{"formula": "Li₂TlAsI₆", "case": "(112̄0)-oriented slab, about 11 Å thick (on the ordered crystal's own axes), with Br for the outermost I", "xc": "r2SCAN meta-GGA", "remark": "doubtful: a label or description may not fit the structure that was computed", "theoretical band gap Eg [eV]": 1.94}
{"formula": "PbZrF6", "case": "(110) film, about 9 Å thick, with Br for the outermost F", "xc": "HSE03", "theoretical band gap Eg [eV]": 4.36}
{"formula": "hexagonal Nb₄InC₂Bi", "sg": "P6̄m2, hexagonal", "xc": "r2SCAN meta-GGA", "theoretical band gap Eg [eV]": 0.00}
{"formula": "TaFePt2", "sg": "I4/mmm", "case": "(100) surface, 3.8 Å film", "xc": "HSE06 hybrid DFT", "theoretical band gap Eg [eV]": 0.00}
{"formula": "orthorhombic YRu₂CP", "sg": "Cmcm, orthorhombic", "xc": "HSE06 hybrid DFT", "theoretical band gap Eg [eV]": 0.00}
{"formula": "Na2Li4W3O12", "sg": "P-1", "xc": "evGW@r²SCAN", "remark": "doubtful: the k-mesh, or the interpolation on it, may be too coarse", "theoretical band gap Eg [eV]": 7.84}
{"formula": "tetragonal Pt₃Ga intermetallic", "sg": "I4/mcm, tetragonal", "case": "(101)-oriented surface, 6.7 Å film", "xc": "r2SCAN meta-GGA", "theoretical band gap Eg [eV]": 0.00}
{"formula": "orthorhombic Cu₂GeS₃", "sg": "Fdd2, orthorhombic", "case": "(010)-oriented surface, 16.7 Å film", "experimental value": "bulk Cu2GeS3 (Cc): band gap 1.65 eV (powder, 295 K, quantum-efficiency edge)", "xc": "r2SCAN meta-GGA", "theoretical band gap Eg [eV]": 0.63}
{"formula": "orthorhombic molybdenum manganese boride (MoMn₂B₄)", "sg": "Immm, orthorhombic", "case": "(100)-oriented surface, 6.0 Å film", "xc": "HSE06 hybrid DFT", "theoretical band gap Eg [eV]": 0.00}
{"formula": "Ti5Mo", "sg": "P-1", "case": "(110) surface, 10.5 Å film", "xc": "HSEsol", "theoretical band gap Eg [eV]": 0.00}
{"formula": "orthorhombic YZn₄Ga₂ intermetallic", "sg": "Cmmm, orthorhombic", "case": "(110)-oriented surface, 11.6 Å film", "xc": "DFT (PBEsol)", "theoretical band gap Eg [eV]": 0.00}
{"formula": "cubic zirconium indium antimonide (Zr₆InSb)", "sg": "Pm3̄, cubic", "xc": "r2SCAN meta-GGA", "theoretical band gap Eg [eV]": 0.00}
{"formula": "orthorhombic Sr₂Pd₃ intermetallic", "sg": "Cmce, orthorhombic", "case": "(110)-oriented surface, 7.2 Å film", "xc": "HSE06 hybrid DFT", "theoretical band gap Eg [eV]": 0.00}
{"formula": "tetragonal silver aluminum oxide (AgAlO₂)", "sg": "I4̄2d, tetragonal", "experimental value": "AgAlO2 (Pna21): optical gap 2.8 eV (give or take 0.1, at an unstated temperature, by diffuse reflectance, on a powder)", "xc": "evGW@r²SCAN", "theoretical band gap Eg [eV]": 2.99}
{"formula": "monoclinic Bi₄SeS₂Te₃", "sg": "Pm, monoclinic", "xc": "r²SCAN50", "theoretical band gap Eg [eV]": 2.23}
{"formula": "monoclinic tungsten molybdenum carbide (W₄Mo₂C₃)", "sg": "Cm, monoclinic", "case": "(010)-oriented surface, 13.5 Å film", "xc": "HSE06 hybrid DFT", "theoretical band gap Eg [eV]": 0.00}